DFT results

compound, space group, case, method, remark, result, measured
tetragonal strontium hafnium oxide (100) surface, #140, slab thickness = 5.7 Å, DFT (PBEsol), -, electron affinity 1.77 eV, -
copper titanium sulfide CuTi2S4, #141, "substitutional Ga impurity at the Cu site, on 1 of 4 sublattice sites", DFT (PBE), doubtful, electronic density of states near the Fermi level (within about 0.4 eV) 0.578 states/eV per atom, -
sodium yttrium tetrafluoride (NaYF4), #166, "(11-20) surface plane, slab thickness = 7.7 Å", DFT (PBE), doubtful: it includes the strain energy of another functional's geometry, surface formation energy 0.42 J m-2, -
C5 Ge2 Si7, #1, "neutral vacancy on the Si sublattice (site 7 of 7), 28-atom simulation cell, with respect to the elemental phases", PET-OMat-S (machine-learned potential), -, E_form 0.59 eV, -
iridarsenite (iridium diarsenide), -, "(010) surface plane, slab thickness = 9.1 Å", DFT (r2SCAN), -, E_vac − E_F 4.98 eV, -
intermetallic TaMo4 (0001) surface, #166, slab thickness = 9.1 Å, PET-OMat-S (machine-learned potential), -, surface formation energy 2.85 J m-2, -
Ge1 Si10 Sn1, #6, -, PET-MAD-S 1.6 (machine-learned potential), -, K_0 81 GPa, -
nickel diantimonide (NiSb2), #58, "(010) surface plane, slab thickness = 15.7 Å", r²SCAN+rVV10, -, electronic density of states near the Fermi level (within about 0.2 eV) 0.441 states/eV per atom, -
ZrAlN2, P-3m1, "(10-10) surface, 7.8 Å film", PET-MAD-S 1.6 (machine-learned potential), -, surface formation energy 2.06 J m-2, -
Al5 As3 P2 (100) surface, #44, slab thickness = 5.9 Å, DFT (PBEsol), -, average nearest-neighbor distance 2.384 Å; height difference between the highest and lowest nuclei in the film 4.476 Å; minimum nearest-neighbour distance 2.330 Å, -
Br1 Cl3 Li4 (010) surface, #12, slab thickness = 9.1 Å, DFT (PBEsol), -, electron affinity 1.66 eV, -
intermetallic TaNiAl2 (100) surface, #119, slab thickness = 5.6 Å, PET-OMat-S (machine-learned potential), -, surface formation energy 1.85 J m-2, -
Cd8 Se7 Te1, #156, -, PET-MAD-S 1.6+D3(BJ) (machine-learned potential), -, atomic volume 29.1 Å3/atom, -
S1 Se1 W1, #44, "free-standing 2D crystal, 1-layer-thick film", revTPSS, -, theoretical energy gap 1.69 eV, "S1 Se1 W1 (P3m1): optical gap = 1.89 eV (film, 1 layer, 4 K, reflectance contrast and photoluminescence)"
Sr2TiRuO6, P4/mmm, "Ba substituting for Sr, 1 in 8", PET-MAD-S 1.6 (machine-learned potential), -, substitutional energy 0.19 eV, -
scandium aluminum nitride ScAlN2, #166, "(11-20) surface plane, slab thickness = 7.6 Å", SCAN, -, ionization potential 3.83 eV, -
S1 Se1 Zr1, #1, "substitutional Al impurity at the Zr site (next to 3 S and 3 Se), on 1 of 12 sublattice sites", rVV10, -, substitutional energy 2.86 eV, -
intermetallic WPb2 (0001) surface, #180, slab thickness = 10.2 Å, DFT (PBE), -, average nearest-neighbor distance 2.884 Å; height difference between the highest and lowest nuclei in the film 8.220 Å; minimum nearest-neighbour distance 2.727 Å, -
trizirconium tetranitride (Zr3N4), #141, -, B3LYP+D3(BJ)-ATM, -, theoretical widest band gap in the vicinity of the Fermi level 2.045 eV; theoretical occupied-unoccupied gap 2.045 eV, "Zr3N4 (cubic Th3P4 type, I-43d): band gap = 1.6 eV (direct; spectroscopy combined with theory, soft X-ray spectroscopy)"
Mo1 Se1 Te1, #6, -, optB88-vdW, doubtful, electron band mass 0.60 m0, -
trisodium orthovanadate (Na3VO4), #121, "substitutional Sn impurity at the vanadium site, biaxial ε_∥ = +2.4% on (001), doping level 1/4", DFT (PBEsol), -, cell length a 5.119 Å; unit cell dimension c 9.416 Å; average bond length at the dopant site (4 nearest neighbors) 1.963 Å; volume change per atom 2.722 %, -
Sn4Ge9Si3, P3m1, -, DFT (r2SCAN), -, enthalpy of formation 0.09 eV/atom, -
intermetallic MoSn2 (0001) surface, #180, slab thickness = 12.3 Å, DFT (PBEsol), -, surface formation energy 1.25 J m-2, -
gallium monosulfide (GaS), #186, "free-standing 2D crystal, 3 ML", MS2, -, hole conductivity effective mass (directional harmonic mean) 5.057 m0, -
cobalt metal (Co), -, "slab model of the (001) surface, approx. thickness 9 Å, Ru instead of the outermost Co", DFT (PBEsol), -, E_vac − E_F 5.22 eV, -
delafossite PtCoO2 (11-20) surface, -, slab thickness = 4.2 Å, DFT (PBEsol), -, net magnetic moment μ 0.32 μB/atom, -
lead zinc sulfide PbZnS2, #160, "(11-20) surface plane, slab thickness = 3.9 Å", DFT (r2SCAN), -, electron affinity 3.15 eV, -
gallium aluminum nitride GaAlN2, #8, "neutral vacancy on the Ga sublattice (site 1 of 3), 36-atom simulation cell, with respect to the elemental phases", PET-OMat-S (machine-learned potential), -, E_form 7.35 eV, -
boron nitride (BN), #42, "free-standing 2D crystal, 3 ML", rev-vdW-DF2, -, electron band mass 0.43 m0, -
baddeleyite-type TaNO, -, -, DFT (r2SCAN), -, theoretical minimum direct band gap 2.551 eV, "smallest direct gap = 2.67 eV (powder, optical)"
intermetallic Ta3Nb2 (001) surface, #12, slab thickness = 15.4 Å, DFT (LDA), -, theoretical energy gap 0.00 eV, -
Co4Cu3, P3m1, -, MACE-MPA-0 (machine-learned potential), -, shear modulus (VRH average) 66.05 GPa; Hill-averaged Young's modulus 174.5 GPa; second-order elastic constant C11 273.0 GPa; second-order elastic constant C12 144.8 GPa; second-order elastic constant C13 83.92 GPa; second-order elastic constant C33 296.3 GPa, -